Compound & Space group & Functional & Remark & Result & lab value \\
\hline
C14 Laves phase TiFe$_{2}$ & P6$_{3}$/mmc, no. 194 & r2SCAN meta-GGA & doubtful & mean density of states in a window of roughly ±0.4 eV centred on E$_{F}$ 0.717 states/eV per atom; spin polarization near E$_{F}$ -11.13 %; highest spin magnetic moment among all atomic sites 2.068 μB & ordered moment = 1.4 μB (for Fe, the largest, on the 6h site, at 4 K) \\
Sn2GeC & Pm & DFT (PBEsol) & - & mean density of states in a window of roughly ±0.4 eV centred on E$_{F}$ 0.328 states/eV per atom & - \\